Simulation summary

Experiment gives Zn3P2 (P42/nmc) at ambient pressure a volume of 18.59 Å³/atom (diffraction). Calculations on α-Zn3P2 (5 GPa) with SevenNet-0 (machine-learned potential) yield an atomic volume of 17.7 A^3/atom.

When unstrained Cr1 Li1 O2 (R-3m) is measured, the volume is 8.76 Å³/atom (diffraction). With MACE-MPA-0 (machine-learned potential), we obtain for Cr1 Li1 O2 (C2/m) ((001) biaxial strain, ε = +0.75%) (remark: doubtful) an atomic volume of 9.3 A^3/atom.

With r²SCAN, we obtain for Mg1 Se4 Y2 (Fmm2) (remark: doubtful: a label or description may not fit the structure that was computed) an atomic volume of 26.3 A^3/atom.

With N12, we obtain for Ni2 Pt1 Ti1 (P4/mmm) an atomic volume of 12.5 A^3/atom.